At the r²SCAN level, In3VHf4 in P4/mmm shows an atomic volume of 20.8 Å^3/atom.
At the r2SCAN+U+rVV10 level, Mn2AgCsI8 in R-3 shows an atomic volume of 38.5 Å^3/atom.
At the r²SCAN level, Ga9As8N in P1 shows an atomic volume of 21.1 Å^3/atom.
At the r²SCAN level, Ac4O2Se3F2 in P-3m1 shows an atomic volume of 23.3 Å^3/atom.
According to r²SCAN, ZnBa2Ge3 in P6_3/mmc has an atomic volume of 27.8 Å^3/atom.
According to r²SCAN, W2La2Si2C in C2/m has an atomic volume of 19.5 Å^3/atom.
At the r²SCAN level, YB3O6 in Pca2_1 shows an atomic volume of 8.4 Å^3/atom.
According to r²SCAN, Ga4Sc3Y2 in P2_1/c has an atomic volume of 21.9 Å^3/atom.
At the r²SCAN level, AgRhCa2C in P4/mmm shows an atomic volume of 20.2 Å^3/atom.
At the r2SCAN+U level, VAm2O4 in I4/mmm shows an atomic volume of 13.1 Å^3/atom.
At the r2SCAN+rVV10 level, Pb5Li2Cl12 in C2/m shows an atomic volume of 27.0 Å^3/atom.
At the r²SCAN level, Pt2PdNi in P4/mmm shows an atomic volume of 14.2 Å^3/atom.
At the r²SCAN level, Pd9FeSc2 in P4/mmm shows an atomic volume of 15.3 Å^3/atom.
At the r2SCAN+rVV10 level, MgTlCsBr4 in P2_1/m shows an atomic volume of 35.1 Å^3/atom.
At the r²SCAN level, ordered AgTe0.5S1.5 in C2/c shows an atomic volume of 20.6 Å^3/atom. In the lab, AgTe0.5S1.5 (Cc) shows a volume of 22.90 Å³/atom (diffraction).
At the r²SCAN level, Co2MnCr in I4/mmm shows an atomic volume of 12.0 Å^3/atom.
At the r²SCAN level, Mn2NbTi in Fm-3m shows an atomic volume of 13.7 Å^3/atom.
At the r²SCAN level, ThRb2O3 in C2/m shows an atomic volume of 20.2 Å^3/atom.
At the r²SCAN level, Mg2Y2Ca in Cmcm shows an atomic volume of 30.2 Å^3/atom.
According to r²SCAN, TmHo3Li4S8 in R-3m has an atomic volume of 20.0 Å^3/atom.
At the r²SCAN level, Y6ZnIn in I4/mmm shows an atomic volume of 29.1 Å^3/atom.
At the r2SCAN+U level, Mo3Sr4LiO12 in Im-3m shows an atomic volume of 12.7 Å^3/atom.
At the r2SCAN+rVV10 level, K3I2Br in P-3m1 shows an atomic volume of 40.2 Å^3/atom.
According to r2SCAN+rVV10, HgRb2Te2 in Ibam has an atomic volume of 40.9 Å^3/atom.